Computed values

Crystal  Space group  Method  Result  measured
tetragonal Ba3SrAm2Ir2O12  P-4  r2SCAN  mean Ba Bader volume 22.3 Å^3; mean Sr Bader volume 17.4 Å^3; mean Am Bader volume 15.4 Å^3; mean Ir Bader volume 11.7 Å^3; mean O Bader volume 12.9 Å^3  -
monoclinic Ba2Gd(BO3)2Cl  P21/m  HSE06  computed band gap 5.75 eV  -
Cd2FeSbO6  R3  r2SCAN+U shifted to the HSE06 gap  long-wavelength index of refraction 2.05; electronic contribution to the dielectric constant 4.21; index of refraction at 589 nm 2.12; long-wavelength Δn 0.055; 589 nm birefringence 0.063; V_d 21  -
triclinic copper selenite (CuSeO3)  P-1  r2SCAN+U  magnetization M 0.00 Bohr magnetons per atom  CuSeO3 (Pnma): saturation moment per atom = 0.16 μB (powder, SQUID magnetometry in 1 T)
cubic BaCoGa3  Pm-3m  r2SCAN  real relative permittivity (n² − k²) at 633 nm 12; imaginary relative permittivity (2nk) at 633 nm 22  -
cubic CaHg3F8  Pm-3m  r2SCAN shifted to the HSE06 gap  long-wavelength index of refraction 1.69; electronic contribution to the dielectric constant 2.85; index of refraction at 589 nm 1.71; V_d 39; direct absorption onset at α = 1 μm⁻¹ 4.66 eV; computed excess of the optical onset over the energy gap 0.95 eV  -
monoclinic strontium yttrium niobate (Sr2YNbO6)  C2/m  r2SCAN shifted to the HSE06 gap  direct absorption onset at α = 1 μm⁻¹ 5.07 eV; computed excess of the optical onset over the energy gap 0.26 eV; direct absorption onset at α = 10 μm⁻¹ 5.24 eV; absorption coefficient at 589 nm from direct transitions 0.00 per μm; photovoltaic efficiency limit of a 0.5 μm film from direct optical transitions 0.0 %  -
orthorhombic Na2Ga2SiS6  Fdd2  r2SCAN  Ga 4s orbital occupancy per atom 1.0; barycentre of the filled part of the Ga 4s band referenced to the valence band edge E_v -7.11 eV; Ga 4p orbital occupancy per atom 1.7; Si 3p orbital occupancy per atom 2.2; S 3p orbital occupancy per atom 4.7; barycentre of the filled part of the S 3p band referenced to the valence band edge E_v -1.94 eV  -